Simulation summary

We ran r2SCAN on Ga<sub>2</sub>Al<sub>3</sub>P<sub>4</sub>As (Imm2) (-2.4% biaxial strain in the (010) plane) (remark: without LO-TO splitting) and found that its ω<sub>max</sub>(Γ) is 480 1/cm.
We ran PET-OMat-S (machine-learned potential) on CaMg<sub>2</sub>Ag<sub>2</sub> (I4/mmm) (+1% biaxial strain in the (100) plane) (remark: without LO-TO splitting) and found that its ω<sub>max</sub>(Γ) is 262 1/cm.
We ran r2SCAN on Hf2Sn (I4/mmm) (remark: without LO-TO splitting) and found that its ω<sub>max</sub>(Γ) is 154 1/cm.
We ran PBEsol on MgHg<sub>2</sub>ZnTe<sub>4</sub> (P3m1) (on the lattice of CdHg2ZnTe4) (remark: without LO-TO splitting) and found that its ω<sub>max</sub>(Γ) is 257 1/cm.
When Al<sub>5</sub>P<sub>4</sub>As (I-4m2) is calculated with r2SCAN (remark: without LO-TO splitting), the ω<sub>max</sub>(Γ) is 480 1/cm.
When HfZr3CN3 (P3m1) is calculated with PBEsol (remark: without LO-TO splitting), the ω<sub>max</sub>(Γ) is 679 1/cm.
When NaBiTe<sub>2</sub> (R-3m) is calculated with PBEsol (remark: without LO-TO splitting), the ω<sub>max</sub>(Γ) is 142 1/cm.
When CsKH<sub>2</sub> (R3m) is calculated with r2SCAN (remark: without LO-TO splitting), the ω<sub>max</sub>(Γ) is 759 1/cm.
When Sc<sub>2</sub>HfInC (P4/mmm) (+1.5% uniaxial strain along [110], other dimensions held) is calculated with HSE06 (remark: without LO-TO splitting), the ω<sub>max</sub>(Γ) is 548 1/cm.
When Mg<sub>3</sub>Hg<sub>3</sub>Se<sub>2</sub>S<sub>4</sub> (Cm) (on the lattice of Cd3Hg3Se2S4) is calculated with PBEsol (remark: without LO-TO splitting), the ω<sub>max</sub>(Γ) is 321 1/cm.
We ran rVV10 on Au<sub>2</sub>Ga<sub>2</sub>Se<sub>3</sub>S (Pm) (remark: without LO-TO splitting) and found that its ω<sub>max</sub>(Γ) is 330 1/cm.
We ran r2SCAN on Ni<sub>4</sub>PdPt<sub>3</sub> (I4/mmm) (remark: without LO-TO splitting) and found that its ω<sub>max</sub>(Γ) is 259 1/cm.
We ran r2SCAN on MgZn6O7 (R3m) (remark: without LO-TO splitting) and found that its ω<sub>max</sub>(Γ) is 633 1/cm.
When Fe5Al3 (Im-3m) is calculated with PBEsol (remark: without LO-TO splitting), the ω<sub>max</sub>(Γ) is 429 1/cm.
We ran SevenNet-0 (machine-learned potential) on HfPtNiCu (Pmmm) (remark: without LO-TO splitting) and found that its ω<sub>max</sub>(Γ) is 190 1/cm.
We ran HSE06 on MoTiSiGe3 (C2) (remark: without LO-TO splitting) and found that its ω<sub>max</sub>(Γ) is 373 1/cm.
When Sc<sub>3</sub>Cu<sub>2</sub>Zn (P4/mmm) (+1% uniaxial strain along [110], other dimensions held) is calculated with r2SCAN (remark: without LO-TO splitting), the ω<sub>max</sub>(Γ) is 238 1/cm.
When Pb3GeS4 (Amm2) (on the lattice of Pb3SnS4) is calculated with r2SCAN (remark: without LO-TO splitting), the ω<sub>max</sub>(Γ) is 311 1/cm.
We ran GAM on barium disulfide (Immm) (+1.2% biaxial strain in the (010) plane) (remark: without LO-TO splitting) and found that its ω<sub>max</sub>(Γ) is 533 1/cm. Experiment gives BaS2 (C2/c) a highest zone-centre phonon of 474 cm⁻¹ (nanostructure, Raman).
We ran PET-OMat-S (machine-learned potential) on CoPdCu2N (P4/mmm) (-4.5% biaxial strain in the (001) plane, other dimensions held) (remark: without LO-TO splitting) and found that its ω<sub>max</sub>(Γ) is 678 1/cm.
When In<sub>3</sub>Ga<sub>2</sub>AsSb<sub>4</sub> (R3m) (-2.25% uniaxial strain along [0001], other dimensions held) is calculated with r2SCAN (remark: without LO-TO splitting), the ω<sub>max</sub>(Γ) is 249 1/cm.
When SrGeNb<sub>2</sub>O<sub>8</sub> (C2/m) (-1% biaxial strain in the (001) plane) is calculated with r2SCAN (remark: without LO-TO splitting), the ω<sub>max</sub>(Γ) is 918 1/cm.
When SnGeS<sub>4</sub> (I-4) (+4.5% biaxial strain in the (100) plane) is calculated with r2SCAN (remark: without LO-TO splitting), the ω<sub>max</sub>(Γ) is 383 1/cm.
We ran vdW-DF-cx on SrHfNiAs<sub>2</sub> (I-4m2) (remark: without LO-TO splitting) and found that its ω<sub>max</sub>(Γ) is 243 1/cm.
We ran HSE06 on SrMgZnGa2 (I-4m2) (+1.5% biaxial strain in the (110) plane, other dimensions held) (remark: without LO-TO splitting) and found that its ω<sub>max</sub>(Γ) is 228 1/cm.
When Na<sub>2</sub>Tl<sub>3</sub>Br<sub>5</sub> (C2/m) is calculated with MACE-MPA-0 (machine-learned potential) (remark: without LO-TO splitting), the ω<sub>max</sub>(Γ) is 143 1/cm.
When TaZr3CN3 (P4mm) is calculated with PBEsol (remark: without LO-TO splitting), the ω<sub>max</sub>(Γ) is 601 1/cm.
We ran MACE-MPA-0 (machine-learned potential) on AlB2-type calcium disilicide (P6/mmm) (at 5 GPa) (remark: without LO-TO splitting) and found that its ω<sub>max</sub>(Γ) is 420 1/cm. Experiment gives CaSi2 (layered Zintl phase, R-3m) at ambient pressure a highest zone-centre phonon of 415 cm⁻¹ (powder, Raman spectroscopy).
When MnP-type nickel monosilicide (+1% biaxial strain in the (100) plane) is calculated with PBEsol (remark: without LO-TO splitting), the ω<sub>max</sub>(Γ) is 405 1/cm. As measured, NiSi (Pnma) has a highest zone-centre phonon of 398 cm⁻¹ (film, Raman scattering at room temperature).
We ran r2SCAN on Au<sub>2</sub>As (Fm-3m) (remark: without LO-TO splitting) and found that its ω<sub>max</sub>(Γ) is 94 1/cm.
We ran PBEsol on ZrCoNiZn (F-43m) (remark: without LO-TO splitting) and found that its ω<sub>max</sub>(Γ) is 233 1/cm.
When Li<sub>4</sub>H<sub>2</sub>O<sub>2</sub>BrCl (Pm) is calculated with PBEsol (remark: without LO-TO splitting), the ω<sub>max</sub>(Γ) is 3571 1/cm.